DFT results

MgMoRh2 (P4/mmm) | DFT (r2SCAN) | formation energy -0.34 eV/atom
Ba$_2$Sr$_2$Ti$_2$Te$_7$Se (P1, No. 1) | DFT-PBEsol (remark: without LO-TO splitting) | highest zone-center phonon frequency 336 cm-1
Mg$_2$Cd$_2$Se$_2$TeS (P1, No. 1) | DFT (LDA) | formation energy -0.85 eV/atom
BeCu$_2$GeTeSe$_3$ (P1, No. 1) | hybrid DFT (HSE06) | formation energy -0.44 eV/atom
AlB2-type CrB$_2$ (P6/mmm, No. 191), +1.5% shear strain between [1-100] and [11-20] | DFT (r2SCAN) | net magnetic moment 0.67 μB/atom
Co2PtNi (I4/mmm) | LDA (VWN) | net magnetic moment 1.13 μB/atom
Ga$_2$Al$_4$P$_3$Sb$_3$ (P3m1, No. 156) | HISS | theoretical smallest direct gap 0.553 eV
LiInGeF$_6$ (P312, No. 149) | DFT (r2SCAN) | volume 15.1 Å³/atom
YScCO (P6$_3$mc, No. 186) | MS-B86bl | hole mass (harmonic mean over directions) 1.137 m_e
La2Rh2AlSi (P4mm), on the lattice of La2Co2AlSi | hybrid DFT (HSE06) | theoretical band gap 0.00 eV
Li$_2$GaScO$_4$ (P2/m, No. 10) | DFT-PBEsol | static dielectric constant 21.3
HfSeTe (P3m1), at 1.5 GPa | r2SCAN+D3(BJ) | volume 26.6 Å³/atom
C$_4$O$_6$ (P2$_1$/c, No. 14), at 4 GPa | r2SCAN+D3(BJ) | longest distance from O to its first shell of neighbours 1.382 Å | change in volume -14.18 %
ZnIn$_3$SbTe$_4$ (P1, No. 1) | DFT-PBEsol | formation energy -0.26 eV/atom
Rb2AcBiS4 (P2/m) | DFT-PBEsol | theoretical smallest direct gap 2.117 eV
BaSrCd$_2$F$_8$ (Cm, No. 8) | DFT-PBEsol | mean electronic relative permittivity 2.493 | long-wavelength refractive index (mean over directions) 1.579
Ta2Nb2CN (P3m1), +1% biaxial strain in the (0001) plane | PET-MAD-S 1.6 (machine-learned potential) | energy relative to the unstrained cell 2.956 meV/atom | mean in-plane stress, positive in tension 3.497 GPa
CaMg$_6$In$_2$ (P4/mmm, No. 123) | hybrid DFT (HSE06) | lowest optical phonon at the zone centre (negative if imaginary) 58.20 cm⁻¹
Sc$_6$Sn$_2$O (Fm$\bar{3}$m, No. 225) | DFT-PBEsol | Poisson's ratio (Hill average) 0.322 | longitudinal speed of sound in a polycrystal 5.189 km/s | transverse speed of sound in a polycrystal 2.659 km/s | elastic Debye temperature 330.6 K
Ti4RhCu3 (P4mm) | hybrid DFT (HSE06) | volume 14.5 Å³/atom
TiCuGeSi (P4/nmm, No. 129) | DFT (LDA) | volume 13.8 Å³/atom
PbReF$_6$ (R$\bar{3}$, No. 148) | hybrid DFT (HSE06) | net magnetic moment 0.38 μB/atom
Cu3Sb (P63/mmc) | DFT-PBEsol | resistivity from phonons at 300 K (in the basal plane) 18.90 μΩ cm | resistivity from phonons at 300 K (along c) 14.26 μΩ cm | electron-phonon coupling constant λ 0.372 | electrons' mean free path at 300 K 9.105 nm
InTe (R3m, No. 160), -4.5% biaxial strain in the (0001) plane | PET-MAD-S 1.6+D3(BJ) (machine-learned potential) (remark: without LO-TO splitting) | highest zone-center phonon frequency 223 cm-1
ScIn2N3 (P3m1), -1% biaxial strain in the (0001) plane | PET-MAD-S 1.6 (machine-learned potential) | energy relative to the unstrained cell 2.636 meV/atom | mean in-plane stress, positive in tension -2.806 GPa
RbCdP (P$\bar{6}$m2, No. 187) | PET-OMat-S (machine-learned potential) | bulk modulus 27 GPa
AuIn$_2$SnBi (P3m1, No. 156) | DFT (r2SCAN) | volume 27.4 Å³/atom
Li$_3$PS$_4$ (P$\bar{4}$3m, No. 215) | DFT (r2SCAN) | volume 26.5 Å³/atom
BeZn$_3$S$_4$ (P$\bar{4}$3m, No. 215) | hybrid DFT (HSE06) | theoretical smallest direct gap 4.021 eV
Al2PSb (R3m), -1.5% biaxial strain in the (10-10) plane | r2SCAN+rVV10 | energy relative to the unstrained cell 5.094 meV/atom | mean in-plane stress, positive in tension -2.238 GPa
Ta$_5$Cu (P2/m, No. 10) | DFT (r2SCAN) | volume 17.1 Å³/atom
TiSi (P4/mmm, No. 123) | rev-vdW-DF2 (remark: doubtful: it includes the strain energy of another functional's geometry) | formation energy 0.03 eV/atom; vs observed: TiSi (Pnma): formation enthalpy = -145 kJ/mol (direct reaction calorimetry)